DFT results

formula & space group & case & theory & remark & work function φ [eV] & experiment \\
\hline
TiAgAl$_{2}$ (110) & P4/mmm & 8.1 Å thick film & GGA-PBE & - & 4.27 & - \\
vanadium(III) oxybromide (VOBr) & - & atomically thin sheet & GGA-PBE & - & 5.01 & - \\
SnSeTe & P3m1 & (11-20) surface, 6.2 Å film & GGA-PBEsol & - & 4.97 & - \\
CV$_{2}$ (10$\bar{1}$0) & P$\bar{3}$m1 & 7.5 Å thick film & GGA-PBEsol & - & 3.32 & - \\
NiCu & - & (11$\bar{2}$0)-oriented slab, film thickness ~7 Å, {110}-oriented with respect to the parent cubic axes, Pt in place of the outermost Cu & r²SCAN & - & 4.83 & - \\
Pd$_{5}$AlI$_{2}$ & - & atomically thin sheet & r²SCAN & - & 4.62 & - \\
face-centered cubic ruthenium (001) & - & 3.8 Å thick film & GGA-PBEsol & - & 5.01 & Ru (P63/mmc): work function = 5.52 eV ((001) face) \\
rhenium (Re) & P6$_{3}$/mmc & (0001) surface, 6.7 Å thick film & r²SCAN & - & 5.12 & Re (hcp, P63/mmc): work function = 5.5 eV ((0001) face, highest reported value) \\
CsCl-type RuZr (110) & - & 13.7 Å thick film & GGA-PBE & - & 4.15 & - \\
YSc$_{2}$N$_{3}$ (001) & Immm & 14.7 Å thick film & r²SCAN & - & 3.60 & - \\
gold (Au) & I4/mmm & (100) surface, 8.5 Å thick film & LDA & - & 5.31 & Au (Fm-3m): work function = 5.22 eV ((100) face) \\
TiSTe & - & As substituting for Te in a sheet, 1 in 12 & LDA & doubtful & 5.32 & - \\
hcp Pd & P63/mmc & (10-10) surface, 4.8 Å film & BLYP & - & 4.96 & Pd (Fm-3m): work function = 4.97 eV (after 1000 h outgassing at 900 K, photoelectric) \\
PtZnGa$_{8}$ & - & (010)-oriented slab, thickness: approx. 12 Å, indexing: ordered cell, substitution: Al for outermost Ga & PW91 & - & 3.95 & - \\
titanium(III) oxychloride (TiOCl) & Pmmn & atomically thin sheet, 1 ML & r2SCAN+D3(BJ) & - & 5.08 & - \\
NiFe (10$\bar{1}$0) & R$\bar{3}$m & 4.4 Å thick film & GGA-PBE & - & 4.58 & - \\